Simulation summary

tetragonal Pd$_{8}$PI in P$\bar{4}$, No. 81, [110] axis strained uniaxially by +1% by PET-MAD-S 1.6 (machine-learned potential) → energy relative to the unstrained cell 0.534 meV/atom, uniaxial stress, positive in tension 1.084 GPa
4H-ZnS, initial symmetry P63mc, configuration 2 by r²SCAN → calculated smallest direct gap 2.757 eV; vs expt.: band gap = 3.85 eV (4H)
tetragonal TaSbO$_{5}$ in I4mm, No. 107 by PET-MAD-S 1.6 (machine-learned potential) → volume 18 Å³ per atom
wurtzite GaP in P6$_{3}$mc, No. 186 by GW (G₀W₀@PBE) → calculated band gap 2.0 eV; vs expt.: GaP (P63mc): band gap = 2.19 eV (nanostructure, film, 10 K, photoluminescence excitation)
TaVSe5 in I4mm by GGA-PBE → volume 38 Å³ per atom
monoclinic In$_{3}$AlP$_{2}$As$_{2}$ in Cm, No. 8, +4.5% biaxial strain in (100), no Poisson relaxation by GGA-PBEsol (remark: doubtful: the gap is so narrow that the bands may be crossed or inverted) → calculated band gap 0.1 eV
Sn5S8Se2 in P-3m1, P-3m1 order with 20% unlike pairs by PBE+D3(BJ) → density 4.848 g/cm³, mean distance to the nearest neighbour 2.603 Å, lattice constant a 3.698 Å, lattice constant c 29.15 Å
GeAsSe, two-dimensional crystal, -1% in-plane uniaxial strain perpendicular to the shortest lattice vector by HSE06@PBE → electron affinity 3.6 eV
Sc2InGaO6 in P-3m1 by SevenNet-0 (machine-learned potential) → elastic constant C44 54.08 GPa
orthorhombic InBPSb in Pmm2, No. 25 by GGA-PBEsol → density of states within about 0.2 eV of the Fermi level 0.446 states/eV per atom, mean Fermi velocity 6.699 10⁵ m/s
Li8ZrO6 in R-3, +3.6% shear strain between [11-20] and [1-100] by SevenNet-l3i5+D3(BJ) (machine-learned potential) → energy relative to the unstrained cell 2.037 meV/atom, shear stress 2.045 GPa
tetragonal Ni$_{2}$CN in P4/mmm, No. 123 by r²SCAN → lowest optical phonon at the zone centre (negative if imaginary) -388.8 cm⁻¹
hexagonal InGa$_{2}$As$_{3}$ in P6$_{3}$mc, No. 186 by GFN1-xTB (tight binding) → elastic constant C44 18.42 GPa, Poisson's ratio (Hill average) 0.319, Vickers hardness (empirical estimate) 3.690 GPa, longitudinal speed of sound in a polycrystal 4.127 km/s, transverse speed of sound in a polycrystal 2.127 km/s, elastic Debye temperature 244.0 K
CdMnO2 in R-3m, -1.2% biaxial strain in the (0001) plane by GGA-PBE (remark: doubtful) → density of states within about 0.2 eV of the Fermi level 0.181 states/eV per atom, spin polarisation near the Fermi level 83.97 %
Co2NiSi6 in I4/mmm, +1% biaxial strain in the (001) plane by GGA-PBEsol → strain normal to the (001) plane -1.143 %
Sr2PbTiO6 in P4/mmm by revPBE (remark: doubtful: it includes the strain energy of another functional's geometry) → formation energy -2.1 eV per atom